{"formula": "CdSb", "sg": "Pbca", "case": "-2% biaxial strain in the (010) plane", "xc": "PBE", "average in-plane stress (σxx + σyy)/2 (tensile > 0) [GPa]": -1.158}
{"formula": "Li2La2Mn3O10", "sg": "I4/mmm, tetragonal", "xc": "PBE+U", "largest on-site spin moment [μ_B]": 3.120}
{"formula": "Zn2LaSbO6", "sg": "R-3", "xc": "PBE", "E_form [eV atom⁻¹]": -1.91}
{"formula": "Cs3ZnCl5", "sg": "I4/mcm", "xc": "PBEsol", "remark": "doubtful", "harmonic mean of the directional hole effective masses [m_e]": 2.148}
{"formula": "Ge2Ti2Te5", "sg": "P-3m1, trigonal", "case": "uniaxial strain ε = +3% along [11-20]", "xc": "rev-vdW-DF2", "mean strain normal to the load axis [%]": -0.872}
{"formula": "Ti5Sn3", "sg": "P63/mcm", "xc": "PW91", "V/N [A^3/atom]": 19.4, "expt.": "volume = 19.13 Å³/atom (diffraction)"}
{"formula": "Mn2SeTe", "sg": "P4/mmm, tetragonal", "xc": "PBE", "remark": "not the ground state", "lowest q = 0 optical phonon frequency ν_opt (minus sign if imaginary) [cm^-1]": 26.50}
{"formula": "SnSi4", "sg": "R-3m, rhombohedral", "xc": "PBE", "remark": "doubtful: the gap is so narrow that the bands may be crossed or inverted", "calculated Eg (direct) [eV]": 0.242}
{"formula": "HgZnSeTe", "sg": "P3m1, trigonal", "case": "-1.5% equibiaxial strain in (11-20)", "xc": "PBEsol", "remark": "without LO-TO splitting", "top zone-centre optical mode [cm^-1]": 212}
{"formula": "In2NP", "sg": "Pmn21, orthorhombic", "xc": "PET-OMat-S (machine-learned potential)", "remark": "without LO-TO splitting", "top zone-centre optical mode [cm^-1]": 468}
{"formula": "Ca3ZnO4", "sg": "Pm-3m, cubic", "xc": "GW (G0W0@PBE)", "calculated Eg (direct) [eV]": 2.533}
{"formula": "HfZrN2", "sg": "R3m, rhombohedral", "xc": "PET-MAD-S 1.6 (machine-learned potential)", "incompressibility [GPa]": 183}
{"formula": "BN", "sg": "P-6m2, hexagonal", "case": "+3% equibiaxial strain in (0001)", "xc": "HSE06@PBE", "calculated Eg (direct) [eV]": 5.582, "expt.": "BN (hexagonal (layered), P63/mmc): smallest direct gap = 6.42 eV (film, 300 K, photocurrent excitation spectroscopy)"}
{"formula": "VCrB7C", "sg": "Pm, monoclinic", "case": "+2.25% equibiaxial strain in (001)", "xc": "WC", "V/N [A^3/atom]": 7.6}
{"formula": "WMo3S2Se6", "sg": "P3m1, trigonal", "xc": "r²SCAN", "calculated Eg (direct) [eV]": 0.758}
{"formula": "SnGe3Se3Te", "sg": "Pm, monoclinic", "xc": "LDA", "remark": "doubtful: it includes the strain energy of another functional's geometry", "E_form [eV atom⁻¹]": -0.17}